Calculated properties

| Compound | Symmetry | System | Method | Remark | Result | measured |
|---|---|---|---|---|---|---|
| Nb3Co4Ge4 | Immm | - | SevenNet-l3i5 (machine-learned potential) | - | bulk modulus B_0 196 GPa | - |
| tetragonal Ni₂NpSi₂ | No. 139 | - | DFT-PBEsol | - | volumetric mass density 9.479 g/cc; avg. NN distance r_NN 2.424 Å; lattice constant a 3.868 Å; c-axis length 9.618 Å; mean bond length between the Si site and its 5 nearest neighbours 2.303 Å | a = 3.935, c = 9.466 Å (ThCr2Si2 type) |
| tetragonal Co₆Sc₄TaZr | No. 139 | - | DFT-PBEsol | - | net magnetization 0.20 μB per atom | - |
| PdCo2PtGe2 | Amm2 | at 3 GPa | DFT-PBEsol | - | longest Ge bond length in the first coordination shell 2.914 Å; volume change -1.544 % | - |
| monoclinic As₄Ta₃W | No. 9 | - | TPSS | - | DOS near E_F (about ±0.4 eV) 0.411 states/eV per atom | - |
| tetragonal Fe₃Mn₂Ni₅ | No. 123 | - | MACE-MPA-0 (machine-learned potential) | - | lowest Γ-point phonon frequency excluding acoustic modes (imaginary reported as negative) 66.58 1/cm | - |
| tetragonal Mo₁₃TaTi₂ | No. 123 | - | DFT-PBEsol | without LO-TO splitting | highest phonon wavenumber at q = 0 (without LO–TO splitting) 299 1/cm | - |
| orthorhombic MgO₄Ti₂ | No. 63 | - | DFT-r2SCAN | - | lattice constant a 2.879 Å; lattice constant b 9.579 Å; c-axis length 9.919 Å; volumetric mass density 4.469 g/cc; avg. NN distance r_NN 2.028 Å | MgO4Ti2 (spinel, Fd-3m): density 4.05 g/cm³ (pycnometry) |
| orthorhombic AlPd₅ | No. 59 | - | DFT-r2SCAN | - | heat of formation -0.44 eV per atom | - |
| Ta5Mn3 | P4/mmm | - | vdW-DF3-opt1 | - | DOS near E_F (about ±0.2 eV) 0.383 states/eV per atom | - |
| tetragonal Fe₄MnNi₁₅ | No. 123 | - | PET-OMat-S (machine-learned potential) | - | mean atomic volume 11.1 Å³/atom | - |
| rhombohedral iron(III) selenide (Fe₂Se₃) | No. 167 | - | DFT-r2SCAN | - | heat of formation -0.14 eV per atom | - |
| rhombohedral Cl₂FLa | No. 160 | uniaxial strain ε = +1.5% along [11̄00] | rev-vdW-DF2 | - | harmonic average of the effective mass of holes over crystal directions 1.113 m₀; E_strain 1.273 meV/atom; axial stress under uniaxial loading (tensile positive) 1.126 GPa | - |
| rhombohedral Co₁₇La₂ | No. 166 | - | PBEsol+DMFT | - | largest screened d-shell local moment in the paramagnetic phase 0.875 μB; max. instantaneous d moment 1.633 μB; effective mass enhancement 2.200 | - |
| Ba3Ti2O3S4 | P63 | - | CHGNet 0.3.0 (machine-learned potential) | - | c44 11.38 GPa; Voigt-Reuss-Hill Poisson ratio ν_VRH 0.358; polycrystalline longitudinal elastic wave velocity v_l 3.540 km s⁻¹; transverse sound velocity v_t of the polycrystalline aggregate 1.664 km s⁻¹; elastic-constant Debye temperature T_D 195.1 K | - |
| K4IrS4 | C2/m | - | vdW-DF-cx | not the ground state; doubtful: it includes the strain energy of another functional's geometry | heat of formation -0.93 eV per atom | - |
| monoclinic HfS₃SeSn | No. 8 | - | rev-vdW-DF2 | - | DOS near E_F (about ±0.2 eV) 0.171 states/eV per atom | - |
| tetragonal AgAuBa₄N₂Rh₂ | No. 123 | P4/mmm atomic arrangement with 100% mixed pairs | DFT-PBEsol | - | DOS near E_F (about ±0.4 eV) 0.407 states/eV per atom; total-energy difference E − E(ordered I4/mmm) -0.055 meV/atom | - |
| CaFeOS | Cmc21 | - | DFT-r2SCAN | - | heat of formation -1.92 eV per atom | - |
| orthorhombic Cu₂Ta | No. 71 | - | DFT-PBEsol | - | heat of formation 0.13 eV per atom | - |
| hexagonal cerium bromide (CeBr₃) | No. 176 | - | DFT-r2SCAN | doubtful: the gap is so narrow that the bands may be inverted | harmonic average of the effective mass of holes over crystal directions 7.400 m₀ | - |
| TiPt | R-3m | - | DFT-r2SCAN | - | heat of formation -0.61 eV per atom | - |
| tetragonal MgPd₂Zr | No. 119 | - | MACE-MPA-0 (machine-learned potential) | - | mean atomic volume 17.8 Å³/atom | - |
| rhombohedral Ga₄PtRu₃ | No. 166 | - | SevenNet-l3i5 (machine-learned potential) | - | Hill shear modulus 24.70 GPa; Young's modulus E in the Hill approximation 71.09 GPa; c11 227.1 GPa; c12 184.8 GPa; c13 175.1 GPa; c33 227.0 GPa | - |
| Ag2BiGaSe4 | C2/m | - | DFT-PBEsol | - | heat of formation -0.26 eV per atom | - |
| Hf3Pt5 | Pbam | - | BLYP | - | heat of formation -1.12 eV per atom | - |
| BaLaMnRuO6 | I-4 | - | DFT-PBEsol | doubtful: a missing or small moment may come from starting with too little spin, or none | net magnetization 0.32 μB per atom | - |
| Cr2PdTe6 | P-31m | +0.5% uniaxial strain along [11-20] | r2SCAN+rVV10 | - | DOS near E_F (about ±0.2 eV) 0.381 states/eV per atom; spin polarization ratio near the Fermi energy 20.82 %; maximum site-projected spin moment 3.107 μB; E_strain 0.068 meV/atom; axial stress under uniaxial loading (tensile positive) 0.229 GPa | - |
| orthorhombic CeCuHf₂N₄ | No. 63 | +0.8% equibiaxial strain in (001) | DFT-PBEsol | - | DOS near E_F (about ±0.4 eV) 0.923 states/eV per atom; spin polarization ratio near the Fermi energy 40.19 %; maximum site-projected spin moment 0.371 μB; E_strain 2.425 meV/atom; average in-plane stress (tensile positive) 3.946 GPa | - |
| orthorhombic NiSiZr₂ | No. 51 | - | PET-MAD-S 1.6 (machine-learned potential) | - | mean atomic volume 17.2 Å³/atom | - |
| NbPt7 | Fm-3m | - | HSE12 | - | DOS near E_F (about ±0.2 eV) 0.628 states/eV per atom | - |
| orthorhombic Ca₃OSi | No. 74 | - | DFT (LDA) | - | mean atomic volume 19.5 Å³/atom | Ca3OSi (Pnma): volume 20.98 Å³/atom (diffraction) |